Computed values

Compound & Symmetry & Case & experiment & Method & Result \\
\hline
Ta$_{3}$HfC$_{2}$ (10$\bar{1}$1) & P$\bar{3}$m1 & - & - & DFT-r2SCAN & work function 3.81 eV \\
Cu$_{2}$S & P4$_{3}$2$_{1}$2 & - & - & derived from AMSET without the carriers' screening of phonons (r2SCAN's bands fitted to HSE06's, with spin-orbit coupling), and from the phonons' Boltzmann equation (r2SCAN) & peak p-type ZT at 600 K with the lattice thermal conductivity scaled from 300 K 1.893 \\
Sc2GaSn3 & I41/amd & (114) surface & - & DFT-r2SCAN & E$_{surf}$ 0.91 J/m² \\
MgLuRbS$_{3}$ & Cmcm & - & - & DFT-r2SCAN & cell volume per atom 26.2 Å3/atom \\
Al$_{8}$Fe$_{3}$ & C2/c & - & - & r2SCAN+rVV10 & total magnetic moment per atom 0.00 μ_B/atom \\
Ba2La4CuPtO10 & Cmmm & - & - & r2SCAN+U & bulk modulus K 124 GPa \\
Bi$_{3}$SbTe$_{6}$ & R3m & - & - & r2SCAN+rVV10 & density 7.25 g/cm³; energy relative to competing phases 1 meV per atom; cohesive energy per atom 2.75 eV per atom \\
Li8TaO6 & P-1 & - & - & r2SCAN with independent particles and HSE06's gap & difference in optical absorption threshold between polarizations 0.25 eV; ion-clamped dielectric constant within the independent-particle approximation (IPA) 3.38; theoretical maximum solar cell efficiency for a film 30 nm thick 3.0 %; linear absorption coefficient at a wavelength of 589 nm 4.01 per μm \\
Ti$_{4}$Sr$_{3}$BaO$_{12}$ & P4/mmm & - & Ba0.25Sr0.75TiO3 (alloy, Pm-3m): band gap 3.4 eV (film, UV-vis spectrophotometry) & DFT-HSE06 & calculated E$_{g}$^SOC 3.30 eV; density 5.42 g/cm³; energy relative to competing phases 4 meV per atom \\
iridarsenite (IrAs2) & P21/c & - & density 10.86 g/cm³ (300 K) & HSEsol & calculated smallest direct gap 1.70 eV; density 11.12 g/cm³; energy relative to competing phases -144 meV per atom \\
IrPSe$_{4}$ & P2/m & - & - & DFT-HSE06 & calculated bandgap 0.81 eV \\
Al$_{16}$Pt$_{3}$Sc$_{4}$ & P4/mmm & - & - & DFT-r2SCAN & calculated bandgap 0.00 eV \\
Ca$_{5}$P$_{3}$O$_{12}$F & P6$_{3}$/m & temperature: 300 & thermal conductivity 2.1 W/(m K) (ceramic), thermal conductivity 2 W/(m K) (single crystal, along c) & Boltzmann equation in PET-MAD, on a structure that the potential relaxed and DFT didn't & off-diagonal fraction κ$_{OD}$/κ$_{L}$ at 300 K (phonon Boltzmann transport, MLFF) 51.00 %; MLIP-BTE ratio of four-phonon to total scattering for heat-conducting modes at T = 300 K 17.3 %; phonon mean free path at 50% cumulative lattice thermal conductivity at 300 K (BTE, machine-learning potential) 2.9 nm; MLIP lattice thermal conductivity in the a direction at 300 K from the phonon BTE 1.31 W m-1 K-1; lattice thermal conductivity along the b axis at 300 K from the Boltzmann transport equation with a machine-learning potential 1.31 W m-1 K-1; MLIP-based BTE lattice thermal conductivity along c at 300 K 1.50 W m-1 K-1 \\
CdCu$_{2}$O$_{4}$ & I4$_{1}$/a & - & - & r2SCAN+U+rVV10 & cell volume per atom 10.5 Å3/atom \\
CoZnF$_{6}$ & R$\bar{3}$ & - & - & r2SCAN+U & shear modulus of elasticity 35 GPa; tensile modulus 82 GPa \\
Pd$_{13}$B$_{2}$ & P$\bar{1}$ & - & - & r2SCAN, from the optical spectrum & Drude plasma energy ħω_p 4.43 eV \\